{"formula": "EuPO4", "sg": "P21/c", "xc": "BLYP", "lattice constant a [Å]": 6.526, "lattice constant b [Å]": 7.074, "lattice constant c [Å]": 8.230, "cell angle β [degrees]": 125.92, "expt.": "b = 6.864 Å (powder X-ray diffraction, on the paper's own axes)"}
{"formula": "γ-Ge3N4", "sg": "Fd-3m", "xc": "revPBE+D3", "lattice constant a [Å]": 8.238, "expt.": "a = 8.213 Å (γ, spinel)"}
{"formula": "Rb3Nb2AsSe11", "sg": "Cc", "xc": "HSE06", "volume [Å³/atom]": 31.3, "expt.": "volume 29.12 Å³/atom (diffraction)"}
{"formula": "triclinic Ce6Si4S17", "sg": "P-1, No. 2", "xc": "r²SCAN+D4", "net magnetic moment [μB/atom]": 0.07}
{"formula": "rhombohedral cesium germanium trichloride", "sg": "R3m, No. 160", "xc": "LDA", "formation energy [eV/atom]": -1.54}
{"formula": "B2 TmZn", "xc": "r²SCAN0", "volume [Å³/atom]": 21.5, "expt.": "volume 21.70 Å³/atom (diffraction)"}
{"formula": "cubic sodium telluride", "sg": "Fm-3m, No. 225", "xc": "r2SCAN", "cohesive energy [eV per atom]": 2.60, "expt.": "cohesive energy 2.52 eV per atom (heats of formation)"}
{"formula": "CsCl-type ScPt", "xc": "r²SCAN+rVV10, corrected for spin-orbit coupling", "formation energy [eV/atom]": -1.26, "expt.": "formation enthalpy -209.6 kJ/mol"}
{"formula": "rock-salt CaO", "sg": "Fm-3m", "xc": "r²SCAN+D4", "longitudinal speed of sound [km/s]": 8.22, "transverse speed of sound [km/s]": 4.95, "Debye temperature [K]": 681, "expt.": "longitudinal speed of sound 7.933 km/s (rock salt, 273 K, Hill average of single-crystal constants, ultrasonic pulse), transverse speed of sound 4.932 km/s (rock salt, 298 K, Hill average of single-crystal constants, ultrasonic pulse), Debye temperature 671 K (300 K, from elastic constants)"}
{"formula": "geikielite (magnesium titanate)", "sg": "R-3, No. 148", "xc": "optB88-vdW", "lattice constant a [Å]": 5.077, "lattice constant c [Å]": 13.947, "expt.": "a = 5.054, c = 13.898 Å (diffraction)"}
{"formula": "orthorhombic gadolinium orthoferrite", "sg": "Pnma, No. 62", "xc": "HSEsol", "remark": "in its own antiferromagnetic order", "net magnetic moment [μB/atom]": 0.00, "expt.": "saturation moment per atom 0.0098 μB (orthoferrite, in a saturating field, weak ferromagnetic moment of canted antiferromagnet)"}
{"formula": "pyrite-type nickel diselenide", "sg": "Pa-3, No. 205", "xc": "MS2", "formation energy [eV/atom]": -0.34, "expt.": "formation enthalpy -115.5 kJ/mol (298.15 K, direct reaction calorimetry)"}
{"formula": "SbTeI", "sg": "C2/m", "xc": "rev-vdW-DF2", "computed least direct gap [eV]": 1.01}
{"formula": "rock salt europium telluride", "sg": "Fm-3m, No. 225", "xc": "r²SCAN0", "spin moment of Eu [μB]": 6.98, "expt.": "ordered moment 6.94 μB (NaCl type, for Eu, extrapolated to 0 K)"}
{"formula": "YSAG (yttrium scandium aluminum garnet)", "xc": "PBE", "formation energy [eV/atom]": -3.38}
{"formula": "tetragonal Li2EuGeS4", "sg": "I-42m, No. 121", "xc": "RPBE", "volume [Å³/atom]": 21.9}